{"compound": "Ni2GaAl2", "space_group": "P-3m1", "method": "DFT (r2SCAN)", "volume [Å³ per atom]": 13.5}
{"compound": "La5Mo4O16", "space_group": "P1", "method": "r²SCAN+U", "volume [Å³ per atom]": 13.3}
{"compound": "B2F4", "space_group": "P21/c", "method": "rev-vdW-DF2", "volume [Å³ per atom]": 13.6, "observed": "volume = 14.07 Å³/atom (diffraction)"}
{"compound": "Cu3VSeS3", "space_group": "Cmc21", "method": "r²SCAN+rVV10", "volume [Å³ per atom]": 19.5}
{"compound": "LiAlAs2", "space_group": "Pca21", "method": "r²SCANh", "volume [Å³ per atom]": 19.4}
{"compound": "Na4Ca2N", "space_group": "P-3m1", "method": "r²SCAN+rVV10", "volume [Å³ per atom]": 30.6}
{"compound": "LaBi3Ge3Se9S3", "space_group": "R3c", "method": "DFT (r2SCAN)", "volume [Å³ per atom]": 26.7}
{"compound": "HfSiTe3", "space_group": "R-3", "method": "vdW-DF3-opt2", "volume [Å³ per atom]": 28.8}
{"compound": "HgCd2Te3", "space_group": "Cmc21", "method": "r²SCAN+rVV10", "volume [Å³ per atom]": 34.7}
{"compound": "AuCl", "space_group": "P3221", "method": "r²SCAN+D4", "volume [Å³ per atom]": 26.7}
{"compound": "Li2PbSnTe3", "space_group": "R-3m", "method": "r²SCAN+rVV10", "volume [Å³ per atom]": 28.7}
{"compound": "CaAs2O6", "space_group": "P-31m", "method": "hybrid DFT (HSE06)", "volume [Å³ per atom]": 11.5}
{"compound": "beta-NbON", "method": "DFT (r2SCAN)", "volume [Å³ per atom]": 10.7, "observed": "volume = 10.65 Å³/atom (diffraction)"}
{"compound": "NaTaO2", "space_group": "P-6m2", "method": "DFT (r2SCAN)", "volume [Å³ per atom]": 10.9}
{"compound": "Ruddlesden-Popper Ba2SnO4", "method": "DFT (r2SCAN)", "volume [Å³ per atom]": 16.4, "observed": "volume = 16.17 Å³/atom (diffraction)"}
{"compound": "(NO)(PF5)(PF6)", "space_group": "P1", "method": "r²SCAN+rVV10", "volume [Å³ per atom]": 12.8}